{"formula": "Hg4ZnSeTe4", "sg": "R3m", "case": "-0.5% uniaxial strain along [0001]", "xc": "Stillinger-Weber (force field)", "E(ε) − E(0) [meV/atom]": 0.123, "σ (uniaxial, tension positive) [GPa]": -0.251}
{"formula": "USb2", "sg": "P4/nmm", "xc": "GGA-PBEsol", "cell volume per atom [Å3/atom]": 25.6, "expt.": "volume 26.59 Å³/atom (diffraction)"}